Computed values

According to TASK, Ti3Pt2NiSi3 (Imm2) has an electron effective mass m* of 1.50 m_e.

At the DFT (r2SCAN) level, tetragonal Co2NiAl (P4/mmm) shows a density of states N(E) averaged over approximately E_F ± 0.2 eV of 0.669 states/eV per atom, an avg. Fermi velocity v_F of 2.490 10⁵ m/s, a spin polarization near E_F of -69.46 % and a maximum local spin moment of 1.599 Bohr magnetons.

At the DFT (PBEsol) level, cubic Laves phase CaRh2 shows a computed band-gap energy of 0.00 eV. Measurements on CaRh2 (Fd-3m) find a band gap of 0 eV (a metal, no gap).

According to DFT (PBEsol), trigonal YHfTaO6 (P-31c) (remark: without LO-TO splitting) has a highest phonon wavenumber at q = 0 (without LO–TO splitting) of 736 1/cm.

At the MACE-MPA-0+D3(BJ) (machine-learned potential) level, trigonal Cs3ClBr2 (P-3m1) shows an average volume per atom of 45.2 A^3/atom.

According to SCAN, rhombohedral KClF6 (R-3m) (+1.6% biaxial strain in the (11-20) plane) (remark: doubtful) has a hole effective mass (harmonic mean over directions) of 4.802 m_e.

According to rev-vdW-DF2, trigonal ZrTiSnS6 (P3m1) has a computed band-gap energy of 0.38 eV.

At the DFT (PBEsol) level, tetragonal AlW8 (I4/mmm) shows a density of states N(E) averaged over approximately E_F ± 0.2 eV of 0.531 states/eV per atom.

At the DFT (PBEsol) level, tetragonal MgZrPd2 (I4mm) shows an average volume per atom of 17.2 A^3/atom.

According to DFT (PBEsol), rhombohedral GaAl3BAs5 (R3m) (R3m order with 14% unlike pairs) has an average volume per atom of 21.0 A^3/atom.

According to r2SCAN-L, tetragonal lithium phosphate (I-42m) has an average volume per atom of 9.5 A^3/atom. In experiments on Li3PO4 (Pnma), the volume is 9.85 Å³/atom (diffraction).

According to GW (G₀W₀@PBE), cubic sodium selenoantimonate (at 1.5 GPa) has a computed min. direct gap of 1.906 eV.

At the DFT (PBEsol) level, tetragonal CsKOsO4 (I-4) shows an incompressibility of 16 GPa.

According to BEEF-vdW, Cd2FeHgTe4 (Pmm2) (+0.75% uniaxial strain along [010]) has a maximum local spin moment of 3.213 Bohr magnetons.

At the DFT (r2SCAN) level, rhombohedral RbAgF6 (R-3m) shows a hole effective mass (harmonic mean over directions) of 4.143 m_e.

At the PET-OMat-S+D3(BJ) (machine-learned potential) level, Na4K2I5Cl (C2/m) (+2.4% shear strain between [010] and [001]) shows a strain energy of 0.550 meV per atom and a shearing stress (τ) of 0.218 GPa.

According to PET-OMAD-S (machine-learned potential), CaNi2As2 (P4/nmm) (-1.5% biaxial strain in the (001) plane) has an average volume per atom of 15.8 A^3/atom.

According to DFT (PBEsol), orthorhombic ordered Nb2WSi1.5Ge0.5 (Immm) has a density of states N(E) averaged over approximately E_F ± 0.4 eV of 0.598 states/eV per atom and a configurational energy (Amm2 ordering taken as zero) of -0.673 meV per atom.

At the DFT (r2SCAN) level, Lu5CSe4 (I4/m) shows a density of states N(E) averaged over approximately E_F ± 0.2 eV of 0.410 states/eV per atom, a Hill shear modulus of 52.38 GPa, a Young's modulus (Voigt–Reuss–Hill average) of 131.3 GPa, a Hill-averaged Poisson ratio of 0.253, a v_L (polycrystal) of 4.067 km s⁻¹ and a transverse sound velocity v_t of the polycrystalline aggregate of 2.338 km s⁻¹.

At the rev-vdW-DF2 level, trigonal Ti2Pt3S4Se6 (P3m1) shows an average volume per atom of 20.5 A^3/atom.

At the MEAM (force field) level, MnCoNi14 (Amm2) (-3.6% uniaxial strain along [010]) shows an average volume per atom of 10.8 A^3/atom.

According to DFT (PBEsol), paramontroseite vanadium dioxide has an average volume per atom of 10.4 A^3/atom. In experiments on VO2 (Pnma), the volume is 11.21 Å³/atom (diffraction).

At the rSCAN level, tetragonal Au5AgSb (P4/mmm) (-4.5% biaxial strain in the (100) plane, other dimensions held) shows a computed band-gap energy of 0.00 eV.

According to vdW-DF3-opt2, orthorhombic ordered HfBr2.5Cl0.5 (Amm2) has an average volume per atom of 28.9 A^3/atom.